## SiGe$_{3}$C$_{4}$ in #8, neutral C vacancy (VC) (site 4 of 4), 32-atom simulation cell, with respect to the elemental phases
GGA-PBEsol results
defect formation enthalpy ΔH$_{f}$: 2.4 eV

## Li$_{2}$KSb, (010) slab, approximately 14 Å thick, indexed in the ordered unit cell, with In on the outermost Li sites
HSE results
calculated minimum vertical band gap: 1.593 eV

## Hf$_{3}$Ba$_{4}$O$_{10}$ in #139
GW (G0W0 from PBEsol) results
calculated largest energy gap near the Fermi level: 4.987 eV
calculated E$_{LUMO}$ − E$_{HOMO}$: 4.987 eV

## Y4N3 in I4/mmm
r²SCAN results
average DOS within approximately ±0.4 eV of the Fermi level: 0.332 states/eV per atom

## PtMg$_{2}$SrGe in #107
GGA-PBEsol results
enthalpy of formation: -0.6 eV atom⁻¹

## CrB-type GaSc, (100) face, 7.9 Å thick film
LDA results
work function: 3.6 eV

## Zr$_{3}$Ba$_{2}$O$_{8}$ in #12, (110) face, 17.2 Å thick film
r2SCAN+rVV10 results
valence band maximum below the vacuum level: 5.2 eV

## InZnF$_{5}$ in #15, O-for-F substitution (OF) (site 1 of 3), substitution level 1/20
HSE results
calculated largest energy gap near the Fermi level: 3.434 eV
calculated E$_{LUMO}$ − E$_{HOMO}$: 3.434 eV
M$_{tot}$ per cell: 1 Bohr magnetons
maximum local spin moment: 0.875 Bohr magnetons

## strontium carbonate in #40
TM results
remark: doubtful: it includes the strain energy of another functional's geometry
enthalpy of formation: -2.3 eV atom⁻¹
experimental value: SrCO3 (strontianite, Pnma): formation enthalpy -1218.7 kJ/mol (298.15 K)

## GaZn$_{2}$Y$_{3}$ in #123, (110) face, 9.9 Å thick film
WC results
remark: doubtful: it includes the strain energy of another functional's geometry
surface energy per unit area: 1.3 J/m^2

## GaPtTi in #194, (11$\bar{2}$0) face, 8.7 Å thick film
LDA results
work function: 5.1 eV

## InAg$_{2}$BSe$_{4}$ in #82
PBEsol+D3(BJ) results
remark: doubtful: it includes the strain energy of another functional's geometry
enthalpy of formation: -0.1 eV atom⁻¹

## Si$_{4}$C$_{3}$Ge in #26, (110) face, 8.6 Å thick film
LDA results
valence band maximum below the vacuum level: 5.5 eV

## low-temperature monoclinic bismuth phosphate, Ge-for-P substitution (GeP), substitution level 1/4
LDA results
remark: doubtful: the moment doesn't fit the electron count, so bands are partly filled on this k-mesh
M$_{tot}$ per cell: 0.813 Bohr magnetons
maximum local spin moment: 0.155 Bohr magnetons

## In$_{2}$Mg$_{5}$Sr in #71, Ge-for-In substitution (GeIn), substitution level 1/6
MS2 results
remark: doubtful: it includes the strain energy of another functional's geometry
substitution energy E$_{sub}$: -0.4 eV

## ScIn3Bi2O4 in Amm2
r²SCAN results
remark: doubtful: the cell and its end members may not have kept one structure
mixing enthalpy with respect to I4/mmm Sc$_{2}$BiO$_{2}$ and I4/mmm In$_{2}$BiO$_{2}$: 4.972 meV atom⁻¹

## Nb$_{2}$TaSi$_{2}$ in #127, (101) face, 12.3 Å thick film
rev-vdW-DF2 results
remark: doubtful: it includes the strain energy of another functional's geometry
surface energy per unit area: 2.7 J/m^2

## strontium yttrium oxide in #227, In-for-Y substitution (InY), substitution level 1/8
r2SCAN+D3(BJ) results
calculated largest energy gap near the Fermi level: 3.827 eV
calculated E$_{LUMO}$ − E$_{HOMO}$: 3.827 eV
experimental value: undoped SrY2O4 (Pnma): band gap 6.1 eV (vacuum-ultraviolet reflectance)

## Y$_{2}$CI$_{2}$, Hf-for-Y substitution (HfY) in a sheet, substitution level 1/14
vdW-DF2 results
remark: doubtful: it includes the strain energy of another functional's geometry
substitution energy E$_{sub}$: 0.8 eV

## SnZrS$_{4}$, neutral Zr vacancy (VZr) in a sheet, supercell of 36 atoms
r²SCAN results
remark: doubtful
conduction band minimum below the vacuum level: 5.1 eV

## Sr2IrAuC in P4/mmm, P substituting for C, 1 in 6
SevenNet-0 (machine-learned potential) results
substitution energy E$_{sub}$: -0.8 eV

## In$_{3}$AsSb$_{2}$ in #36, (100) face, 8.7 Å thick film
r²SCAN results
work function: 4.3 eV

## TiAlCuS$_{4}$ in #74, neutral Ti self-interstitial (Ti$_\text{i}$), 28-atom simulation cell, with respect to the elemental phases
r²SCAN results
defect formation enthalpy ΔH$_{f}$: -0.6 eV

## IrInO4 in P2/c, (001) surface, 5.3 Å film
SCAN+rVV10 results
conduction band minimum below the vacuum level: 6.0 eV